Task: estimate the SevenNet-l3i5 (machine-learned potential) result for Mn2As5P3 (P1).
Answer: atomic volume 17.3 Å3/atom

Q: What does GGA-PBEsol give for PdSi₂ (Fm-3m)?
A: The atomic volume is 15.9 Å3/atom.

Task: estimate the r2SCAN+D3(BJ) result for Ba₃Lu₄O₉ (R32).
Answer: atomic volume 16.0 Å3/atom
Experiment gives Ba3Lu4O9 (R3) a volume of 16.24 Å³/atom (diffraction).

Task: estimate the r2SCAN+rVV10 result for TiW₂ (P-3m1).
Answer: atomic volume 15.8 Å3/atom

Task: estimate the SCAN result for AsPd₂Te (P-6m2).
Answer: atomic volume 19.2 Å3/atom

Q: What does HSE06+D3(BJ) give for Hf₂SSe₇Ti₂ (P3m1) (+2% (0001) biaxial strain)?
A: The atomic volume is 22.4 Å3/atom.

Q: What does vdW-DF2 give for LaZrCo2Si2 (P-3m1) (-3% biaxial strain in the (0001) plane)?
A: The atomic volume is 18.4 Å3/atom.

Q: What does MACE-MPA-0 (machine-learned potential) give for Mg₃Se₃TeZn (Cm)?
A: The atomic volume is 28.0 Å3/atom.